According to HSE12s, a nanosheet of SbSe₂ (C2/m, No. 12) (1 layer thick) has a theoretical bandgap of 1.66 eV.
According to HSE06 hybrid DFT, barium calcium bismuth oxide (Ba₂CaBiO₆) (R3̄, No. 148) has a theoretical bandgap of 0.00 eV.
At the rVV10 level, the (10-10) surface of HgBi2 (P-3m1) (7.8 Å film) shows a theoretical bandgap of 0.00 eV.
According to HSE06 hybrid DFT, the (0001) surface of Mg-Ga compound MgGa₂ (P6₃/mmc, No. 194) (6.8 Å thick film) has a theoretical bandgap of 0.00 eV.
According to HSE06 hybrid DFT, Sc₃SiN (P4/mbm, No. 127) has a theoretical bandgap of 0.00 eV.
At the HISS+SOC level, the (100) surface of rubidium platinum telluride (Rb₂PtTe₂) (Immm, No. 71) (8.0 Å thick film) shows a theoretical bandgap of 0.00 eV.
According to r2SCAN meta-GGA, the (0001) surface of MgPt3Ga3 (R-3) (11.5 Å film) has a theoretical bandgap of 0.00 eV.
According to HSE12, the (001) surface of SrCoGe2O6 (C2/c) (5.3 Å film) has a theoretical bandgap of 4.54 eV.
As measured, bulk PbO2 (β, P42/mnm) has an optical gap of 1.7 eV. At the HSE06 hybrid DFT level, the (100) surface of lead oxide (PbO₂) (Pnma, No. 62) (16.3 Å thick film) shows a theoretical bandgap of 0.57 eV.
At the r2SCAN meta-GGA level, Al₃Ga₃S₆Te₂Se (Cm, No. 8) shows a theoretical bandgap of 0.64 eV.
Experiment gives bulk FeSb2 (marcasite, Pnnm) a band gap of 0.03 eV (electrical transport). At the DFT (PBEsol) level, the (001) surface of FeSb2 (Pnnm) (4.7 Å film) shows a theoretical bandgap of 0.00 eV.
At the HSE12 level, ordered In₀.₂₅Al₀.₅Ga₀.₂₅P₀.₇₅As₀.₂₅ (Pm, No. 6) shows a theoretical bandgap of 2.38 eV.
In the lab, bulk Cd0.8Hg0.2Te (alloy, F-43m) shows a band gap of 1.05 eV (300 K, optical transmission). At the HSE06 hybrid DFT level, the (010) surface of ordered Cd₀.₈Hg₀.₂Te (Cm, No. 8) (6.9 Å thick film) shows a theoretical bandgap of 2.04 eV.
At the GW (G0W0 from r2SCAN) level, titanium tin oxide (Ti₃Sn₅O₁₆) (C2, No. 5) shows a theoretical bandgap of 4.75 eV.
According to HSE06 hybrid DFT, the (010) surface of yttrium tungsten nitride (YWN₃) (C2/m, No. 12) (3.6 Å thick film) has a theoretical bandgap of 1.83 eV.
At the TASK level, CuPN2 (Fdd2) shows a theoretical bandgap of 2.36 eV.
At the r2SCAN+rVV10 level, Rb₂TeBr₄I₂ (I4/m, No. 87) shows a theoretical bandgap of 1.85 eV.
According to HISS+SOC, the (100) surface of In2TeS4 (I4/m) (14.5 Å film) has a theoretical bandgap of 2.74 eV.
In experiments on CuAlBr4 (P-42c), the optical gap is 4.39 eV (powder, diffuse reflectance onset). At the PBEsol+D3(BJ) level, alpha-CuAlBr₄ shows a theoretical bandgap of 2.57 eV.
Measurements on In5P2As3 (alloy, F-43m) find a band gap of 0.79 eV (film, 77 K, photoluminescence). At the HSE06 hybrid DFT level, the (100) surface of In5P2As3 (C2) (9.5 Å film) shows a theoretical bandgap of 1.36 eV.
At the HSE06 hybrid DFT level, the (010) surface of Ti-Ru-Ni-Al compound Ti₃Ru₃Ni₂Al₂ (Amm2, No. 38) (8.3 Å thick film) shows a theoretical bandgap of 0.00 eV.
According to HSE06 hybrid DFT, Mg2Cd8S6TeSe3 (Pm) has a theoretical bandgap of 1.66 eV.
According to DFT (PBEsol), the (010) surface of double perovskite La₂ZnIrO₆ (5.7 Å thick film) (remark: doubtful: the gap is so narrow that the bands may be crossed or inverted) has a theoretical bandgap of 0.14 eV.
According to r2SCAN meta-GGA, the (010) surface of SnSeTe (Pnma, No. 62) (8.1 Å thick film) has a theoretical bandgap of 0.56 eV.
According to HISS, the (101̄0) surface of copper gold oxide (CuAuO₂) (P6₃/mmc, No. 194) (10.3 Å thick film) has a theoretical bandgap of 0.00 eV.
At the HSE06 hybrid DFT level, the (110) surface of Hf2MnRh (P4/mmm) (4.5 Å film) shows a theoretical bandgap of 0.00 eV.
At the HSE06 hybrid DFT level, the (010) surface of cadmium zinc telluride (CdZn₂Te₃) (Imm2, No. 44) (19.7 Å thick film) shows a theoretical bandgap of 2.11 eV.
According to HSE06 hybrid DFT, the (100) surface of K2MgGeS4 (I-42m) (7.6 Å film) has a theoretical bandgap of 4.16 eV.
At the HSE12 level, K₂YO₆I (Fm3̄m, No. 225) shows a theoretical bandgap of 4.97 eV.
At the r2SCAN meta-GGA level, La2IrPd (Amm2) shows a theoretical bandgap of 0.00 eV.
At the DFT (PBEsol) level, lanthanum bismuth nitride (La₇Bi₃N₂) (Cmmm, No. 65) shows a theoretical bandgap of 0.00 eV.
At the r2SCAN+D3(BJ) level, the (112̄0) surface of magnesium beryllium zinc sulfide (MgBe₂Zn₂S₅) (R3m, No. 160) (3.7 Å thick film) shows a theoretical bandgap of 3.76 eV.